Simulation summary

Formula & Space group & System & Theory & Result & lab value \\
\hline
CrRb$_2$F$_5$ & P4/mmm & (001)-plane biaxial strain: +4.5% & GGA-PBEsol & cell volume per atom 20.1 Å3/atom & unstrained CrRb2F5 (Pnma): volume 16.11 Å³/atom (diffraction) \\
Ag$_5$Pt & Cmmm & - & HSE06 hybrid DFT & theoretical energy band gap 0.00 eV & - \\